Simulation summary

At the rev-vdW-DF2 level, a neutral In-on-Al antisite (site 1 of 2) in ScInAl2O6 in R3 (40-atom cell, from the pure elements) (remark: doubtful: it includes the strain energy of another functional's geometry) shows a formation energy of 4.89 eV.
According to DFT-LDA, the (110) surface plane of chalcopyrite lithium indium telluride (slab thickness = 9.2 Å) (remark: doubtful: it includes the strain energy of another functional's geometry) has a surface energy of 0.39 J/m2.
According to DFT (PBEsol), orthorhombic Al3NPAs in Imm2 has a volume of 17.0 Å³/atom.
At the r2SCAN meta-GGA level, Ga replacing Si (Ga(Si)) (site 2 of 6) in monoclinic Si6C5Ge in Cm (doped with 16.7% gallium) shows a density of states within about 0.4 eV of the Fermi level of 0.079 states/eV per atom.
At the rigid-ion Morse (force field) level, the (001) surface plane of orthorhombic Mn2CoO3 in Immm (slab thickness = 17.8 Å) shows a surface energy of 1.71 J/m2.
According to r2SCAN meta-GGA, the (001) surface plane of orthorhombic barium cerate in Pnma (slab thickness = 9.3 Å) has an electron affinity of 3.12 eV.
At the DFT (PBE) level, the (001) surface plane of fcc silver (slab thickness = 4.0 Å) (remark: doubtful: it includes the strain energy of another functional's geometry) shows a surface energy of 0.81 J/m2. Experiment gives Ag (Fm-3m) a mean surface energy of 1.14 J/m².
According to r2SCAN+rVV10, the (10-10) surface plane of trigonal Cu2InAlO4 in P-3m1 (slab thickness = 8.0 Å) (remark: doubtful: it includes the strain energy of another functional's geometry) has a surface energy of 0.89 J/m2.
According to MACE-MPA-0 (machine-learned potential), hexagonal ThPd2H2 in P6/mmm has a formation energy of -0.55 eV/atom.
At the DFT (PBE) level, Co replacing Pt (Co(Pt)) (6-fold site) in orthorhombic Pt3ZnO6 in Cmmm (sublattice concentration 1/12) shows a lattice constant a of 7.195 Å, a lattice constant b of 10.02 Å, a lattice constant c of 3.151 Å, a mean distance from the doped site to its 6 nearest neighbours of 1.947 Å and a change in volume per atom of -1.782 %.
According to r2SCAN meta-GGA, P replacing O (P(O)) (next to 2 Ru and 1 W) in tetragonal WRuO4 in P-42_1m (sublattice concentration 1/16) has a substitution energy of 4.06 eV.
At the rev-vdW-DF2 level, trigonal Sc2Ge2S5 in P-3m1 shows a mean electron effective mass of 0.38 m_e.
According to DFT (PBEsol), Au substituting for Ag in AgCuAl2 in P4mm (1 in 8) has a lattice constant a of 2.816 Å, a lattice constant c of 7.513 Å, a mean distance from the doped site to its 12 nearest neighbours of 2.778 Å and a change in volume per atom of 0.032 %.
At the DFT (PBEsol) level, CuPt-ordered Ga2AsSb in R3m shows a formation energy of -0.18 eV/atom.
According to DFT-LDA, a sheet of PtS2 in P-3m1 (1 layer) has a calculated band gap of 1.72 eV. As measured, PtS2 (1T layered, P-3m1) has a band gap of 1.03 eV (few layers, film, 3.8 nm, 77 K, STS).
According to MACE-MPA-0+D3(BJ) (machine-learned potential), a freestanding sheet of portlandite CaH2O2 (1L) has a cleavage energy of 0.42 J/m2.
According to PBE+D4+SOC, rhombohedral In2GaAlSe6 in R3 has a formation energy of -0.54 eV/atom.
According to DFT (PBEsol), smithsonite (ZnCO3) in R-3c has a hole mass (harmonic mean over directions) of 1.658 m_e and a highest zone-centre vibration of the computed cell of 1404 cm⁻¹.
According to DFT (PBEsol), cubic AuAlGa in F-43m has a volume of 18.1 Å³/atom.
According to DFT (PBE), the (11-20) surface plane of hexagonal MoRuN2 in P6_3/mmc (slab thickness = 5.8 Å) has a surface energy of 1.59 J/m2.
According to PBE+D3(BJ), the (010) surface plane of monoclinic Al6As5P in Cm (slab thickness = 18.1 Å) (remark: doubtful: it includes the strain energy of another functional's geometry) has a surface energy of 0.99 J/m2.
According to DFT (PBE), the (100) surface plane of orthorhombic magnesium silicon nitride (slab thickness = 10.6 Å) has an electron affinity of 2.65 eV.
According to DFT (PBEsol), B replacing C (B(C)) (site 4 of 5) in rhombohedral SnSi4C5 in R3m (sublattice concentration 1/15) has a lattice constant a of 3.180 Å, a lattice constant c of 39.52 Å, a mean distance from the doped site to its 4 nearest neighbours of 1.965 Å and a change in volume per atom of 1.226 %.
At the r2SCAN meta-GGA level, orthorhombic PdAuSn8 in C222 shows a density of states within about 0.2 eV of the Fermi level of 0.368 states/eV per atom.
According to DFT-LDA, a neutral S vacancy (site 5 of 6) in Sn2S3Se in P3m1 (36-atom cell, from the pure elements) (remark: doubtful: it includes the strain energy of another functional's geometry) has a formation energy of 1.46 eV.
According to DFT (PBEsol), Se replacing Cl (Se(Cl)) in a sheet of cadmium chloride (sublattice concentration 1/24) has a substitution energy of 2.68 eV.
At the DFT (PBE) level, Heusler ScCu2In shows a formation energy of -0.32 eV/atom.
According to r2SCAN+D3(BJ), N substituting for S in W2SSe3 in P3m1 (1 in 4) has a calculated gap between filled and empty levels of 0.000 eV.
At the r2SCAN+D3(BJ) level, trigonal Ga12Te9Se2S in P31m shows a formation energy of -0.47 eV/atom.
At the DFT (PBEsol) level, a film, in (111) orientation, of ScIn3 (approximately 13 Å thick, with Ga on the outermost In sites) shows a work function of 4.08 eV.
At the DFT (PBEsol) level, the (10-10) surface plane of rhombohedral TiTaC2 in R-3m (slab thickness = 5.4 Å) shows a surface energy of 4.19 J/m2.
At the SevenNet-0 (machine-learned potential) level, spinel ZnGa2O4 in Fd-3m shows a volume of 10.8 Å³/atom.